Within HSE06, the (001) surface plane of Ir8Rh2Co intermetallic (C2/m) (5.8 Å film) is found to have a magnetic moment per atom of 0.9 μB per atom. Within r2SCAN, the (100) surface plane of MnPt2Cu6 intermetallic (C2/m) (15.8 Å film) (remark: not the ground state) is found to have a magnetic moment per atom of 0.5 μB per atom. Within TM, Ta8VCr3Fe4 (P4/mmm) (remark: doubtful) is found to have a magnetic moment per atom of 0.0 μB per atom. a CmPd3(111) slab (Pm-3m) (7.1 Å film) was studied in HSE06 (remark: not the ground state), where its magnetic moment per atom equals 1.8 μB per atom. The (111) surface of CoPt3 (Pm-3m) (6.6 Å film) was studied in HSE06, where its magnetic moment per atom equals 0.8 μB per atom. Within rVV10, the sodium uranium iodide Na2UI6 (R-3) is found to have a magnetic moment per atom of 0.2 μB per atom. Measurements on UIrSi3 (I4mm) find a saturation moment per atom of 0.132 μB (single crystal, in a saturating field, along c, 2 K, magnetisation). Within PBEsol+SOC, the uranium iridium silicide UIrSi3 (I4mm) (remark: doubtful) is found to have a magnetic moment per atom of 0.3 μB per atom. The (110) surface plane of cobalt carbide Co2C (Pnnm) (12.2 Å film) was studied in LDA, where its magnetic moment per atom equals 0.1 μB per atom. The (110) surface of TaNbCrRu (P4mm) (4.4 Å film) was studied in HSE06, where its magnetic moment per atom equals 0.5 μB per atom. The (100) surface of Rb2RuCl4Br2 (I4/mmm) (10.7 Å film) was studied in r2SCAN, where its magnetic moment per atom equals 0.2 μB per atom. Within HSE06, Fe6IrAl intermetallic (C2/m) is found to have a magnetic moment per atom of 2.3 μB per atom. The (010) surface plane of rubidium titanium fluoride Rb2TiF5 (Immm) (9.5 Å film) was studied in PBEsol, where its magnetic moment per atom equals 0.1 μB per atom. Within LDA, a film with its surfaces parallel to the (11-20) planes of RuCu intermetallic (about 8 Å thick, with Mn for the outermost Ru) is found to have a magnetic moment per atom of 0.6 μB per atom. Within LDA, the (100) surface of U2Pt2In (P42/mnm) (7.4 Å film) is found to have a magnetic moment per atom of 0.4 μB per atom. Within LDA, the (110) surface plane of TiCoNiCu intermetallic (P4mm) (8.4 Å film) is found to have a magnetic moment per atom of 0.0 μB per atom. Within r2SCAN, a (110) film of TaCuZn2 (about 8 Å thick, with Co for the outermost Cu) is found to have a magnetic moment per atom of 0.2 μB per atom. Within HSE06, CsFe2PSb (Cmcm) is found to have a magnetic moment per atom of 1.0 μB per atom. BCo6Sn2 (Fm-3m) was studied in HSE06 (remark: doubtful: the run may have ended in a false, metastable or unconverged electronic or spin state), where its magnetic moment per atom equals 0.7 μB per atom. the neptunium copper germanide NpCu2Ge2 (I4/mmm) was studied in PBEsol+SOC, where its magnetic moment per atom equals 0.7 μB per atom. The (100) surface plane of lanthanum iron aluminum oxide La2FeAlO6 (I4/m) (8.1 Å film) was studied in r2SCAN (remark: not the ground state), where its magnetic moment per atom equals 0.5 μB per atom. the lanthanum yttrium iridium oxide La2YIrO7 (Ama2) was studied in HSE06, where its magnetic moment per atom equals 0.2 μB per atom. Within r2SCAN, the (100) surface plane of TiNi8 intermetallic (I4/mmm) (7.4 Å film) is found to have a magnetic moment per atom of 0.5 μB per atom. BaFeO9Sn2Sr2 (P-3m1) was studied in PBEsol+SOC, where its magnetic moment per atom equals 0.3 μB per atom. Measurements on BFe2 (I4/mcm) find a saturation moment per atom of 1.27 μB (CuAl2 type). CuAl2-type BFe2 was studied in r2SCAN, where its magnetic moment per atom equals 1.5 μB per atom. Within PBEsol, the (11-20) surface of Ir2CoAl (P3m1) (6.8 Å film) is found to have a magnetic moment per atom of 0.3 μB per atom. The (001) surface of Cu4MnTe4 (I-42m) (17.7 Å film) was studied in HSE06, where its magnetic moment per atom equals 0.4 μB per atom. Within PBEsol, the (101) surface of ScTi4In5 (P4/mmm) (11.9 Å film) (remark: doubtful) is found to have a magnetic moment per atom of 0.1 μB per atom. Within PBEsol+SOC, the potassium praseodymium oxide KPrO2 (R-3m) is found to have a magnetic moment per atom of 0.5 μB per atom. Within BEEF-vdW, the (101) surface plane of cobalt thallium selenide Co2TlSe2 (I4/mmm) (7.3 Å film) is found to have a magnetic moment per atom of 0.0 μB per atom. the scandium chromium oxide ScCrO4 (I4_1/amd) was studied in r2SCAN, where its magnetic moment per atom equals 0.2 μB per atom. Within PBEsol, the (101) surface plane of HfTi3Mn2 intermetallic (P4/mmm) (11.4 Å film) is found to have a magnetic moment per atom of 0.1 μB per atom. Within PBEsol, the hafnium molybdenum tungsten oxide HfMoWO9 (P4mm) (remark: doubtful: two programs disagree under PBEsol) is found to have a magnetic moment per atom of 0.2 μB per atom.